With r2SCAN meta-GGA, we obtain for Ca2Zn7Al (P-4m2) a colour parameter L* of 87, a CIELAB a* of -6, a color parameter b* of 13 and a C*ab of 14.
With r2SCAN+rVV10, we obtain for CaAg2SnBr6 (R-3) a nearest-neighbour Ag–Br distance of 2.83 Å, a nearest-neighbour Ca–Br distance of 2.89 Å and a nearest-neighbour Sn–Br distance of 2.97 Å.
Calculations on Pd6P (P21/c) with r2SCAN meta-GGA yield a C46 of -1.3 GPa.
With r2SCAN meta-GGA, we obtain for RhIr7 (Fm-3m) a Rh 4d orbital occupancy per atom of 8.1, an occupied Rh 4d band centre relative to EF of -3.53 eV, an Ir 5d orbital occupancy per atom of 7.8 and an occupied Ir 5d band centre relative to EF of -3.95 eV.
With r2SCAN+rVV10 shifted to the HSE06 gap, we obtain for KNa2AgCl4 (Cmcm, no. 63) a static index of refraction (electronic only) of 1.66, an optical permittivity ε_opt of 2.74, a real refractive index (589 nm) of 1.68, a birefringence in the long-wavelength limit of 0.015, an optical anisotropy Δn (589 nm) of 0.016 and an Abbe's number of 41.
Calculations on HgBiSb (I4mm, no. 107) with r2SCAN+rVV10 yield a DOS at the Fermi level of 0.36 per eV per atom.
With r2SCAN meta-GGA, we obtain for Ba3Te2O9 (R-3c, no. 167) a volume of 15 Å3/atom. Measurements on Ba3Te2O9 (P63/mmc) find a volume of 15.19 Å³/atom (diffraction).
Calculations on C15H15N3S (P-1, no. 2) with r2SCAN+rVV10 yield a distance to the convex hull of 196 meV per atom, a cohesive energy of 4.95 eV atom⁻¹ and a density ρ of 1.40 g cm⁻³.
Calculations on BiInSe3 (Cmc2_1, no. 36) with r2SCAN meta-GGA yield a non-SOC r2SCAN band gap of 1.25 eV. Measurements on BiInSe3 (alloy, R-3m) find a band gap of 0.85 eV (film, optical).
With r2SCAN meta-GGA, we obtain for Nb4NiC2 (Cmcm, no. 63) an ε1 at 633 nm of 2.3 and an imaginary part of the dielectric function at 633 nm of 23.
Calculations on CsPuCl4 (P2_1/c, no. 14) with r2SCAN+U yield a Cs 5p orbital occupancy per atom of 6.0, a centroid of the occupied Cs 5p PDOS (E_VBM = 0) of -7.47 eV, a Pu 6d orbital occupancy per atom of 1.7, a Pu 5f orbital occupancy per atom of 5.2, a centroid of the occupied Pu 5f PDOS (E_VBM = 0) of -0.58 eV and a Cl 3p orbital occupancy per atom of 5.5.
With r2SCAN meta-GGA, we obtain for Y3IrSi2 (Pnma, no. 62) a net magnetic moment μ of 0.1 μ_B/atom.
With r2SCAN meta-GGA, we obtain for ScMg6Ag (P4/mmm, no. 123) a reflectivity at 450 nm of 71 %, a reflectivity at 550 nm of 71 %, a reflectivity at 633 nm of 73 % and a reflectivity at 650 nm of 73 %.
With HSE06 hybrid DFT, we obtain for Tl3Nd2PmSe6 (C2/m, no. 12) (remark: 4f levels left out) a calculated Eg of 1.6 eV.
Calculations on K2PtRh2Se6 (C2/m) with r2SCAN+rVV10 yield a Vzz(K) of -1.80 ×10²¹ V/m², a quadrupole asymmetry parameter for potassium of 0.01, a K quadrupolar coupling constant CQ (absolute value) of 2.62 MHz, a frequency of the uppermost K NQR line of 1.31 MHz, a Vzz(Rh) of 3.00 ×10²¹ V/m² and a quadrupole asymmetry parameter for rhodium of 0.01.
With r2SCAN meta-GGA, we obtain for ScZrAl2 (Pmma, no. 51) a net magnetic moment μ of 0.1 μ_B/atom.